Computed values

Within r2SCAN, La₂URu₂ in C2/c, monoclinic is found to have a volume of 25.1 Å³/atom.
Zr₃₆CrGe₁₇N₁₈ in P6̄m2, hexagonal was studied in r2SCAN, where its volume equals 15.9 Å³/atom.
Ca₂MgTeO₆ in P2₁/c, monoclinic was studied in r²SCAN+rVV10, where its volume equals 11.6 Å³/atom.
Within r2SCAN, CaDy₃Mn₄Si₄ in P4mm, tetragonal is found to have a volume of 19.4 Å³/atom.
Mg₄NiRh in P6₂22, hexagonal was studied in r²SCAN+rVV10, where its volume equals 17.3 Å³/atom.
InAsSe in Pbam, orthorhombic was studied in r²SCAN+rVV10, where its volume equals 27.0 Å³/atom.
Within r2SCAN, lead tetraborate in Pmn2₁, orthorhombic is found to have a volume of 8.6 Å³/atom. Measurements on it find a volume of 8.58 Å³/atom (293 K, diffraction).
zinc-blende gallium antimonide in F4̄3m, cubic (no spin) was studied in r²SCAN+rVV10, where its volume equals 28.4 Å³/atom.
Within r2SCAN, MgGa2SiN4 in I-42m is found to have a volume of 11.0 Å³/atom.
Within r2SCAN, Zr₂CuGeSi₃ in Cmcm, orthorhombic is found to have a volume of 16.3 Å³/atom.
Within r2SCAN, LaZr₄Se₈ in R3̄m, rhombohedral is found to have a volume of 27.2 Å³/atom.
Tb₂PbO in P4/nmm, tetragonal was studied in vdW-DF-cx, where its volume equals 22.1 Å³/atom.